DFT-PBEsol predicts that ZnMg3Cd4S2Te6 (Cm) (applied [010]–[100] shear of +3%) has a hole effective mass m_h* harmonically averaged over directions of 0.292 m_0, an energy difference ΔE with respect to the unstrained lattice of 1.018 meV/atom and a shear stress τ of 0.360 GPa.
DD-RSH-CAM gives potassium cadmium chloride (K2CdCl4) (C2/m) a calculated band-gap energy of 6.96 eV.
DFT-HSE06 gives α-NbO2 (I41/a) (+2.4% shear strain between [001] and [110]) a calculated band-gap energy of 1.46 eV. In the lab, unstrained NbO2 (I41/a) shows a band gap of 0.88 eV.
PET-MAD-S 1.6 (machine-learned potential) predicts that Ga4CdSb4Se (R3m) (+1.6% (0001) biaxial strain) has a mean atomic volume of 29.6 Å3/atom.
DFT-PBEsol gives TaZr2TiN2 (Amm2) a calculated band-gap energy of 0.00 eV.
DFT-HSE06 gives Cr2Br7Cl (Cm) (on the lattice of Mo2Br7Cl) a highest spin magnetic moment among all atomic sites of 3.006 μB.
DFT-r2SCAN predicts that the Hf-Zn-Al compound Hf2Zn3Al3 (Pmmm) has a mean atomic volume of 16.2 Å3/atom.
DFT (LDA) gives COS (R3m) a hole effective mass m_h* harmonically averaged over directions of 3.016 m_0.
PET-OMat-S (machine-learned potential) gives the Sr-Ca-Ni compound Sr2Ca3Ni2 (C2/m) a minimum optical phonon frequency ω_min at the Γ point (imaginary modes negative) of 67.91 cm^-1.
DFT-r2SCAN gives Ca4Ni4AlCd (Pmmm) an enthalpy of formation of -0.22 eV atom⁻¹.
MACE-MPA-0 (machine-learned potential) predicts that palladium cobalt nickel germanide (PdCo3Ni4Ge4) (P3m1) has an enthalpy of formation of -0.18 eV atom⁻¹.
SevenNet-l3i5 (machine-learned potential) gives sodium uranium selenide (NaUSe4) (R-3m) (remark: doubtful: it relaxed to a cell whose proportions differ from the given one's by over 8%; without LO-TO splitting) an ω_max(Γ) of 203 cm^-1.
DFT-PBEsol predicts that magnesium lanthanum iron oxide (MgLa2FeO6) (C2/m) (at p = 2 GPa) has an electronic density of states near the Fermi level (within about 0.2 eV) of 0.525 states/eV per atom, a spin polarization P close to the Fermi level of -100 % and a highest spin magnetic moment among all atomic sites of 1.658 μB.
DFT-r2SCAN predicts that ZrBa2STe2Se (Immm) has an enthalpy of formation of -1.97 eV atom⁻¹.
DFT-r2SCAN gives a sheet of Ge3TeSeS4 a mean nearest-neighbour distance of 2.444 Å, a z_max − z_min of the atomic positions of 3.247 Å, a lattice parameter a of 6.110 Å, a unit cell dimension b of 10.58 Å and an average distance from the Ge site to its 6 nearest neighbors of 2.499 Å.
QSGW predicts that Al2SeSCl2 (Pm) (under uniaxial strain of +2.4% in the [010] direction) has a calculated band-gap energy of 6.14 eV.
DFT-HSE06 gives scandium uranium cobalt germanide (Sc3UCo6Ge2) (P3m1) (+1% (0001) biaxial strain) a calculated band-gap energy of 0.00 eV.
DFT-r2SCAN predicts that La3Pd4Zn4 (Immm) has a Debye temperature from elastic constants of 184.0 K.
AM05 predicts that ZrV2N (P4/nmm) has an electronic density of states near the Fermi level (within about 0.2 eV) of 0.799 states/eV per atom.
DFT-r2SCAN predicts that cubic ZrMgF6 has a mean atomic volume of 15.9 Å3/atom.
r2SCANh gives hafnium selenide (HfSe2) (Pnma) a calculated E_g^dir of 0.984 eV. Experiment gives HfSe2 (1T, P-3m1) a smallest direct gap of 2.02 eV (reflectivity).
DFT-HSE06 predicts that Co2Na5S4Br (I4mm) has a calculated E_g^dir of 3.650 eV and a highest spin magnetic moment among all atomic sites of 2.410 μB.
r2SCAN+D4 predicts that C8H9BrN2O3 (P-1) (remark: doubtful) has an average electron effective mass of 3.95 m_0.
DFT-PBEsol gives the Ru-Ga compound Ru3Ga (Pm-3m) an elastic stiffness constant C44 of 79.48 GPa, a Voigt-Reuss-Hill Poisson ratio ν_VRH of 0.405, a longitudinal wave velocity of the polycrystalline aggregate of 5.476 km/s, a polycrystalline shear wave velocity of 2.192 km/s and a Debye temperature from elastic constants of 309.9 K.
DFT-PBEsol gives the Sr-Pd-Co-Al compound SrPdCoAl5 (Imm2) a Debye temperature from elastic constants of 395.6 K.
rigid-ion Morse (force field) gives Ruddlesden-Popper SnSr2O4 (I4/mmm) a mean atomic volume of 15.0 Å3/atom.
DFT-r2SCAN predicts that indium gallium nitride (InGaN2) (P-3m1) has an optical transition energy (median) of 6.081 eV.
SCAN+rVV10 predicts that the Ta-Fe-Co compound TaFeCo4 (F-43m) has a magnetization M of 1.39 Bohr magnetons per atom.
DFT-PBEsol gives Cd8SeTe7 (Pmm2) a polycrystalline shear wave velocity of 1.564 km/s and a Debye temperature from elastic constants of 162.6 K.
PET-OMat-S (machine-learned potential) predicts that BAl3N2As2 (Cmm2) has an enthalpy of formation of -0.36 eV atom⁻¹.
PBEsol+SOC gives the Sm-Zn compound SmZn5 (P6/mmm) a magnetization M of 0.96 Bohr magnetons per atom.
DFT (LDA) gives RhSnTe (P21/c) (remark: doubtful: the gap is so narrow that the bands may be crossed or inverted) a calculated band-gap energy of 0.07 eV.